Simulation summary

At the GGA-PBEsol level, C14 Laves phase Co₂Ta shows an average volume per atom of 12.3 A^3/atom. In the lab, Co2Ta (Fd-3m) shows a volume of 12.59 Å³/atom (diffraction).
At the GGA-PBEsol level, Al₂B₂Cr₃ (Cmmm) ((001)-plane biaxial strain: -1%) (remark: not the ground state) shows an average volume per atom of 10.3 A^3/atom.
At the rVV10 level, C₁₂Cl₈N₄S₂ (C2/m) (external pressure of 2 GPa) shows an average volume per atom of 15.0 A^3/atom.
At the GGA-PBEsol level, UNi2B2C (I4/mmm) shows an average volume per atom of 10.4 A^3/atom.